Simulation summary

compound, symmetry, case, method, remark, result, observed
ordered LiTa0.5Nb0.5O3, R3, -, DFT-PBE, doubtful, average electron effective mass 1.39 mₑ, -
ThCr2Si2-type BaCo2As2, I4/mmm, spins alternating (001) planes, DFT (LDA), -, DOS near E_F (about ±0.4 eV) 0.850 states/eV per atom; largest single-site spin moment (m_max) 0.393 μ_B, -
ordered Sn0.75Si0.25, R3m, -, DFT-PBEsol, -, theoretical E_g 0.00 eV, -
rock-salt PbSe, Fm-3m, "+2% biaxial strain in the (111) plane, other dimensions held", DFT-PBEsol, -, theoretical E_g 0.15 eV, unstrained PbSe (Fm-3m): band gap = 0.28 eV (300 K)
FeTaP2I2, P-6m2, -1.6% biaxial strain in the (0001) plane, vdW-DF-cx, -, DOS near E_F (about ±0.2 eV) 0.582 states/eV per atom; spin polarization ratio near the Fermi energy -6.95 %; largest single-site spin moment (m_max) 0.953 μ_B, -
Mn2InB2, Cmmm, +3.6% shear strain between [001] and [100], DFT (LDA), -, DOS near E_F (about ±0.2 eV) 0.743 states/eV per atom, -
CsRbMg2Cl6, P-6m2, -2% biaxial strain in the (0001) plane, PBE0@PBE, -, theoretical E_g 7.18 eV, -
wurtzite AlSb, -, -, GW (G0W0@LDA), -, theoretical minimum direct band gap 1.327 eV, "AlSb (zincblende, F-43m): smallest direct gap = 2.22 eV (298 K, electroreflectance)"
AlB5P6, P-62m, -, DFT-PBE, doubtful, DOS near E_F (about ±0.4 eV) 0.062 states/eV per atom, -
SnWO5, Pmn21, at 6 GPa, PBE0@PBE, -, theoretical minimum direct band gap 3.585 eV, -
Ga5AlAs6, Cm, -, DFT (LDA), doubtful: it includes the strain energy of another functional's geometry, ΔE_f -0.35 eV per atom, -
Fe3GaN, Pm-3m, -, RPBE, "doubtful: a missing or small moment may come from starting with too little spin, or none", ΔE_f -0.02 eV per atom, -
TiTa3Co8, P-4m2, -, DFT-PBE, -, magnetic moment per atom 0.20 μ_B/atom, -
PbSn4S2Te3, I4mm, -, DFT-r2SCAN, -, volume 30.5 Å³/atom, -
smithsonite (ZnCO3), R-3c, -, PBE+D3, -, volume 9.6 Å³/atom, volume = 9.39 Å³/atom (diffraction)
rock-salt TiC, -, -, DFT-PBEsol, without LO-TO splitting, ω_max(Γ) 539 1/cm, -
Ta2O5, Cmmm, +2% biaxial strain in the (100) plane, DFT-PBE, -, distance from O to its farthest first-shell neighbor 2.276 Å; out-of-plane strain ε_⊥ for the (100) orientation -1.349 %, -
Nb3Rh, Pm-3n, +1.6% biaxial strain in the (001) plane, PET-OMAD-S (machine-learned potential), -, volume 17.0 Å³/atom, unstrained Nb3Rh (Pm-3n): volume = 16.73 Å³/atom (diffraction)
Li2LuCl5, I4/m, "-2.25% uniaxial strain along [110], other dimensions held", HSE06@PBE, -, theoretical minimum direct band gap 6.367 eV, -
MgAu2SnS4, I-4, -, PET-OMAD-S (machine-learned potential), -, ΔE_f -0.41 eV per atom, -
KVSe2, R3m, -, DFT-PBEsol, -, DOS near E_F (about ±0.2 eV) 1.069 states/eV per atom; average Fermi velocity 0.937 10⁵ m/s; spin polarization ratio near the Fermi energy 100 %; largest single-site spin moment (m_max) 1.863 μ_B, -
Co3Au, Pm-3m, -, PET-OMat-S (machine-learned potential), -, volume 12.7 Å³/atom, -
FeNi2O4, Fd-3m, -0.8% biaxial strain in the (001) plane, DFT-PBE, doubtful, density ρ 5.926 g/cm^3; average nearest-neighbor distance ⟨d_NN⟩ 1.859 Å; shortest O nearest-neighbour distance 1.808 Å; distance from O to its farthest first-shell neighbor 2.009 Å; out-of-plane strain ε_⊥ for the (001) orientation 1.255 %, -
Bi2TaSbO8, Immm, -, DFT-r2SCAN, -, volume 14.2 Å³/atom, -